Computed values

We ran MACE-MPA-0 (machine-learned potential) on Al$_{2}$NP (P$\bar{4}$m2, #115) and found that its formation enthalpy is -0.8 eV atom⁻¹. When Al$_{2}$B$_{4}$N$_{5}$P (P3m1, #156) is calculated with PET-MAD-S 1.6 (machine-learned potential) (remark: doubtful: it includes the strain energy of another functional's geometry), the formation enthalpy is -0.4 eV atom⁻¹. We ran r2SCAN on Sr$_{2}$TiNbO$_{6}$ (P4/mmm, #123) (remark: doubtful: it includes the strain energy of another functional's geometry) and found that its formation enthalpy is -3.3 eV atom⁻¹. We ran r2SCAN on HfZr6TiN8 (P2/m) and found that its formation enthalpy is -2.0 eV atom⁻¹. We ran revTPSS on MnP-type zirconium monotelluride and found that its formation enthalpy is -1.0 eV atom⁻¹. We ran optB88-vdW on Mo3ReS8 (#187) and found that its formation enthalpy is -1.1 eV atom⁻¹. We ran PBE on Fe4N (P-43m) and found that its formation enthalpy is 0.3 eV atom⁻¹. In experiments on it, the formation enthalpy is -11.1 kJ/mol (cubic, 298 K). We ran PET-OMat-S (machine-learned potential) on Zr3AlN (Cmcm) and found that its formation enthalpy is -1.0 eV atom⁻¹. When HfWTi3C5 (R3m) is calculated with PET-OMat-S (machine-learned potential), the formation enthalpy is -0.7 eV atom⁻¹. We ran optB88-vdW on zinc-blende indium(III) phosphide (F$\bar{4}$3m, #216) and found that its formation enthalpy is -0.2 eV atom⁻¹. As measured, it has a formation enthalpy of -22 kcal/mol (sphalerite, 298 K). We ran r2SCAN on NaZn4As3 (P4/mmm) and found that its formation enthalpy is -0.3 eV atom⁻¹. We ran PBEsol on NiW (Pmm2, #25) and found that its formation enthalpy is 0.1 eV atom⁻¹. When MgGe$_{3}$Zn$_{2}$O$_{6}$ (P3m1, #156) is calculated with vdW-DF-cx, the formation enthalpy is -1.4 eV atom⁻¹. We ran LDA on ordered Mg$_{0.25}$Cd$_{0.25}$Zn$_{0.5}$O (Imm2, #44) (remark: doubtful: the cells may differ in a second way, such as a distortion that only some of them made, so their differences needn't come from the stated change) and found that its formation enthalpy is -1.8 eV atom⁻¹. We ran PBEsol on Au$_{2}$CuSn$_{3}$ (P$\bar{3}$m1, #164) (remark: doubtful: it includes the strain energy of another functional's geometry) and found that its formation enthalpy is -0.2 eV atom⁻¹. We ran SevenNet-l3i5 (machine-learned potential) on La$_{5}$ScO$_{9}$ (P3m1, #156) and found that its formation enthalpy is -3.4 eV atom⁻¹. When B1 germanium carbide is calculated with PBEsol, the formation enthalpy is 1.2 eV atom⁻¹. We ran r2SCAN on NiPt (P$\bar{6}$m2, #187) and found that its formation enthalpy is 0.0 eV atom⁻¹. When NiPt (P4/mmm) is measured, the formation enthalpy is -19 kJ/mol (298 K, calorimetry). We ran r2SCAN on Ga$_{5}$AlP$_{4}$As$_{2}$ (Cm, #8) and found that its formation enthalpy is -0.5 eV atom⁻¹. We ran r2SCAN on Sn$_{2}$CO$_{6}$ (C2, #5) and found that its formation enthalpy is -1.3 eV atom⁻¹. When SrCa$_{2}$CrBi$_{3}$ (Cmce, #64) is calculated with PBE, the formation enthalpy is -0.5 eV atom⁻¹. When Sc$_{4}$C$_{3}$N (Pm$\bar{3}$m, #221) is calculated with r2SCAN, the formation enthalpy is -0.8 eV atom⁻¹. When La2HgSnO6 (#123) is calculated with MACE-MPA-0 (machine-learned potential), the formation enthalpy is -2.0 eV atom⁻¹. When Lu$_{2}$Bi$_{2}$AsCl (P3m1, #156) is calculated with optB88-vdW (remark: doubtful: it includes the strain energy of another functional's geometry), the formation enthalpy is -0.7 eV atom⁻¹.